Calculated properties

Compound  Symmetry  System  lab value  Method  Remark  Top optical phonon [cm-1]
HgZnSSe  R3m  +3% equibiaxial strain in (0001), other strain components zero  -  DFT-PBE  without LO-TO splitting  238
AgCuS  Cmcm  +3% equibiaxial strain in (001), other strain components zero  -  DFT-PBEsol  doubtful: it relaxed to a cell whose proportions differ from the given one's by over 8%; without LO-TO splitting  289
Cu3Au-type Ag₃Au  -  -  -  WC  doubtful: the pseudopotential, basis or grid may have caused an error; without LO-TO splitting  196
Zr₂W₂C₃  R3m  -  -  PET-OMat-S (machine-learned potential)  without LO-TO splitting  649
cubic perovskite BaTiO₃  -  -  BaTiO3 (P4mm): highest zone-centre phonon = 519 cm⁻¹ (polycrystal, Raman)  DFT-PBE  without LO-TO splitting  453
SnSi₃  R3̄m  at the lattice parameters of GeSi₃  -  PET-OMAD-S (machine-learned potential)  without LO-TO splitting  559
Cu2O  Pn-3m  +4.5% shear strain between [001] and [110]  unstrained Cu2O (cuprite, Pn-3m): highest zone-centre phonon = 605 cm⁻¹ (single crystal, infrared reflectance with Kramers-Kronig transformation)  PET-OMat-S (machine-learned potential)  without LO-TO splitting  636
InSe  -  free-standing 2D crystal  -  PET-OMAD-S+D3(BJ) (machine-learned potential)  without LO-TO splitting  230
HfSnO4  Cmmm  -1.5% uniaxial strain along [010], other dimensions held  -  PET-MAD-S 1.6 (machine-learned potential)  without LO-TO splitting  800
TeSe₅  C2  -  -  DFT-PBE  without LO-TO splitting  223
PtNi₃GeSi₃  Pm  -  -  PET-OMat-S (machine-learned potential)  without LO-TO splitting  407
rhombohedral WS₂  -  biaxial ε∥ = -2%, (101̄0) plane  WS2 (P63/mmc): highest zone-centre phonon = 438 cm⁻¹ (at 300 K, by infrared reflectance, on a pressed pellet)  SevenNet-l3i5+D3(BJ) (machine-learned potential)  without LO-TO splitting  446
BaCaHf₂O₆  Pm  -  -  MACE-MPA-0 (machine-learned potential)  doubtful; without LO-TO splitting  767
NbV₂Si₆  C2/m  -  -  PET-MAD-S 1.6 (machine-learned potential)  without LO-TO splitting  414
cubic SrF₂  -  at a pressure of 8 GPa  SrF2 (fluorite, Fm-3m) at ambient pressure: highest zone-centre phonon = 383 cm⁻¹ (300 K)  PBE+D4  without LO-TO splitting  325
15R-SiC  R3m  +2.4% biaxial strain in the (0001) plane, other dimensions held  unstrained SiC (15R, R3m): highest zone-centre phonon = 965 cm⁻¹ (Raman)  DFT-PBEsol  without LO-TO splitting  892